Simulation summary

* Co2PtNi (C2/m, #12), under biaxial strain of +2.4% in the (001) plane: SCAN net magnetization 1.2 Bohr magnetons per atom
* VSnS4 (P-3m1, #164), lattice parameters set to VSnSe4 values: PBE+D3(BJ) net magnetization 0.2 Bohr magnetons per atom
* K2TaNbO6 (P4/mmm, #123): PBEsol calculated minimum direct band gap 1.942 eV
* In4Te3 (R-3m, #166): PBE+D3(BJ) calculated electronic band gap 0.0 eV [experiment: In4Te3 (Pnnm): band gap = 0.48 eV]
* Sb2OS2, sheet, +4.8% uniaxial strain in its plane, at right angles to a shortest lattice vector: PBEsol+D3 E_strained − E_unstrained 7.264 meV per atom, uniaxial stress (tension positive) 1.099 N/m
* Sc7AlN8 (C2/m, #12): PET-OMat-S (machine-learned potential) compression modulus 196 GPa
* Ba6V5PtO18 (P1, #1): PBE+U largest single-site spin moment (m_max) 1.810 μB
* In3GaP4 (Amm2): PBEsol a-axis length 4.078 Å, lattice constant b 8.162 Å, lattice constant c 11.55 Å, ρ_calc 4.650 g cm⁻³, nearest-neighbor distance averaged over all atoms 2.453 Å, d_min(P–first shell) 2.389 Å
* monoclinic ZrO2 (P21/c), +2% uniaxial strain along [001]: BLYP calculated electronic band gap 3.8 eV [experiment: unstrained ZrO2 (P21/c): band gap = 5.5 eV]
* Al4N3P (Amm2): PBEsol (remark: without LO-TO splitting) top zone-centre optical mode 662 1/cm
* WAg (Cmmm), at 2.5 GPa: rVV10 atomic volume 17 Å³ per atom
* Cd3Se2Te (P3m1, #156): LDA lowest zone-centre optic mode frequency (negative when imaginary) 27.03 1/cm
* lanarkite-type Pb2MoO5, -1% [010] uniaxial strain: PET-OMat-S (machine-learned potential) atomic volume 18 Å³ per atom [experiment: unstrained Pb2MoO5 (C2/m): volume = 17.19 Å³/atom (293 K, diffraction)]
* Na2YS2F (Cmmm, #65): SevenNet-0 (machine-learned potential) lowest zone-centre optic mode frequency (negative when imaginary) 62.81 1/cm
* Fe (Im-3m, #229), Fmmm symmetry prior to relaxation: LDA net magnetization 2.0 Bohr magnetons per atom [experiment: saturation moment per atom = 2.22 μB (ground state)]
* δ-NbN, lattice parameters set to HfN values: PBE+SOC calculated electronic band gap 0.0 eV [experiment: unstrained NbN (δ, cubic, Fm-3m): band gap = 0 eV (a metal, no gap)]